Calculated properties

NbRh in Pmma | r²SCAN | volume: 16 Å³/atom; vs measured: volume = 15.25 Å³/atom (diffraction)
cubic perovskite magnesium metastannate | GGA-PBEsol | volume: 13 Å³/atom
NbSF2 in P4/mmm, -1.5% biaxial strain parallel to (001) | GGA-PBEsol | volume: 19 Å³/atom
Ba2CaOsO6 in Fm-3m, -0.5% biaxial strain in the (111) plane | PET-OMat-S (machine-learned potential) (remark: not the ground state) | volume: 15 Å³/atom; vs measured: unstrained Ba2CaOsO6 (Fm-3m): volume = 14.60 Å³/atom (diffraction)
β-pyrochlore RbOs2O6 | PET-OMAD-S (machine-learned potential) | volume: 14 Å³/atom; vs measured: volume = 14.34 Å³/atom (2 K, diffraction)
diplatinum silicide in P6_3/mmc, at a pressure of 3 GPa | GGA-PBEsol | volume: 14 Å³/atom; vs measured: Pt2Si (I4/mmm) at ambient pressure: volume = 15.49 Å³/atom (diffraction)
TaW3Te8 in Imm2 | r2SCAN+rVV10 | volume: 26 Å³/atom
silicon carbide in P6_3/mmc | LDA | volume: 16 Å³/atom; vs measured: SiC (R3m): volume = 10.35 Å³/atom (diffraction)
Ni3Ag3Sn2 in Pm | PET-OMat-S (machine-learned potential) | volume: 16 Å³/atom
hafnium germanate in I-4m2 | LDA | volume: 12 Å³/atom; vs measured: HfGeO4 (I41/a): volume = 10.34 Å³/atom (diffraction)
YSc2GaN4 in P2/m | GGA-PBE | volume: 12 Å³/atom
silica in Pccn | PET-OMat-S+D3(BJ) (machine-learned potential) | volume: 14 Å³/atom; vs measured: SiO2 (P3121): volume = 12.58 Å³/atom (diffraction)